Calculated properties

optB88-vdW run on cubic TiAgCuSn (F-43m, #216), at the lattice parameters of TiRhCuSn (remark: doubtful) finished: net magnetic moment = 0.00 μB per atom
r2SCAN+D3(BJ) run on monoclinic Ga2Te2S (Cc, #9) (remark: doubtful: it includes the strain energy of another functional's geometry) finished: energy of mixing from Ga2S3 and Ga2Te3 in the I41md structure = -26.09 meV/atom
DFT-HSE06 run on rhombohedral SrNiMn2 (R3m, #160) (remark: not the ground state) finished: volume = 24.1 Å³ per atom
r2SCAN+SOC run on rhombohedral B3Al2N3P2 (R3m, #160) finished: density of states within about 0.2 eV of the Fermi level = 0.129 states/eV per atom
DFT-HSE06 run on Li2InAlSe2S2 (C2) finished: lattice constant a = 12.97 Å, lattice constant b = 5.556 Å, lattice constant c = 5.540 Å, density = 3.462 g/cm³, mean distance to the nearest neighbour = 2.367 Å, β of the conventional cell = 114.8 °
DFT-HSE06 run on hexagonal BaAu (P63/mmc, #194) finished: bulk modulus = 33 GPa
WC run on cubic PtAg3 (Pm-3m, #221), ε_[001] = +2%, uniaxial (remark: without LO-TO splitting) finished: highest zone-center phonon frequency = 196 cm⁻¹
WC run on monoclinic Au2Zn (C2/m, #12) finished: theoretical band gap = 0.00 eV
DFT-r2SCAN run on tetragonal ZrNbGe2Sb2 (P4mm, #99), -2% equibiaxial strain in (001) finished: strain normal to the (001) plane = 1.137 %
PET-OMat-S (machine-learned potential) run on Co2NbSi2 (I4/mmm) finished: formation energy = -0.55 eV per atom
DFT-HSE06 run on triclinic MgGa2S3Se (P1, #1) finished: theoretical smallest direct gap = 3.540 eV, hole mass (harmonic mean over directions) = 0.634 m_e, shear modulus (Hill average) = 22.77 GPa, Young's modulus (Hill average) = 57.52 GPa, Poisson's ratio (Hill average) = 0.263, longitudinal speed of sound in a polycrystal = 4.527 km/s
DFT-PBEsol run on B2 YAg finished: density of states within about 0.4 eV of the Fermi level = 0.826 states/eV per atom, shear modulus (Hill average) = 29.68 GPa, Young's modulus (Hill average) = 78.74 GPa, elastic constant C11 = 102.5 GPa, elastic constant C12 = 62.33 GPa, elastic constant C44 = 38.53 GPa [observed: C11 = 102.4 GPa (300 K, experiment quoted from Morris et al. 2004), C12 = 54 GPa (300 K, experiment quoted from Morris et al. 2004), C44 = 37.2 GPa (300 K, experiment quoted from Morris et al. 2004)]
DFT-r2SCAN run on Sc2SeTe (R-3m) finished: lowest optical phonon at the zone centre (negative if imaginary) = 118.5 cm⁻¹
DFT-HSE06 run on orthorhombic MgLuAlO4 (Imma, #74) finished: theoretical band gap = 5.02 eV
DFT-HSE06 run on monoclinic Ca2MgN2 (C2/m, #12), -1% equibiaxial strain in (001) finished: lowest optical phonon at the zone centre (negative if imaginary) = 145.2 cm⁻¹
DFT-r2SCAN run on HfV2O4 (Imma) finished: lowest optical phonon at the zone centre (negative if imaginary) = 35.82 cm⁻¹
r2SCAN+D3(BJ) run on monoclinic ordered Zr0.75Ti0.25Se0.5Te1.5 (P2/m, #10) finished: lattice constant a = 9.418 Å, lattice constant b = 3.883 Å, lattice constant c = 9.473 Å, density = 5.969 g/cm³, mean distance to the nearest neighbour = 2.759 Å, β of the conventional cell = 90.88 °
DFT-r2SCAN run on Rh2PtNiAl4 (R-3m), +3% shear strain between [1-100] and [0001] (remark: without LO-TO splitting) finished: highest zone-center phonon frequency = 344 cm⁻¹
DFT-r2SCAN run on trigonal CsLaSe2O8 (P-3m1, #164) finished: static dielectric constant = 6.9
DFT-PBEsol run on rhombohedral Ba4MgS5 (R-3m, #166) finished: elastic Debye temperature = 247.8 K
HISS run on Mg2HgZn5Se8 (P3m1) finished: mean electron effective mass = 0.16 electron masses
PET-OMat-S (machine-learned potential) run on Nb2CuRh (C2/m) finished: bulk modulus = 190 GPa
HSE12s run on monoclinic VNi (P21/m, #11), ε_[010] = -1.6%, uniaxial finished: theoretical band gap = 0.00 eV
PBE0 run on trigonal MgGeN2 (magnesium germanium nitride) (P3m1, #156), ε_[0001] = -2%, uniaxial finished: theoretical band gap = 2.18 eV [observed: MgGeN2 (Pna21): band gap = 4.28 eV (film, optical transmittance)]
DFT-PBEsol run on rhombohedral In4AlAsBi4 (R3m, #160) (remark: doubtful) finished: lattice thermal conductivity along the c axis at 300 K = 1.833 W/(m K)
QSGW run on SnGe4Si (Imm2), at 1.5 GPa finished: theoretical band gap = 0.87 eV
DFT (LDA) run on L10 NiFe (P4/mmm), +1.5% biaxial strain in the (110) plane finished: density of states within about 0.2 eV of the Fermi level = 0.832 states/eV per atom, spin polarisation near the Fermi level = -1.92 %, largest spin moment on one atom = 2.268 μB, energy relative to the unstrained cell = 3.826 meV/atom, mean in-plane stress, positive in tension = 3.744 GPa [observed: unstrained Fe0.5Ni0.5 (alloy, Fm-3m): ordered moment = 2.54 μB (single crystal, for Fe, 300 K, disordered, neutron scattering)]
DFT-HSE06 run on rhombohedral Hf2TiC2 (R-3m, #166) finished: density of states within about 0.2 eV of the Fermi level = 0.368 states/eV per atom
SOGGA run on rhombohedral KNa2Au3BiSb (R3m, #160) (remark: without LO-TO splitting) finished: highest zone-center phonon frequency = 192 cm⁻¹
PET-OMat-S+D3(BJ) (machine-learned potential) run on rhombohedral ZnTe (zinc telluride) (R3m, #160) finished: volume = 28.2 Å³ per atom [observed: ZnTe (F-43m): volume = 28.22 Å³/atom (diffraction)]
PET-OMAD-S (machine-learned potential) run on cubic NbCo2Cu (Fm-3m, #225) (remark: without LO-TO splitting) finished: highest zone-center phonon frequency = 240 cm⁻¹
DFT-PBEsol run on tetragonal Ag9Cu (P4/mmm, #123) finished: bulk modulus = 123 GPa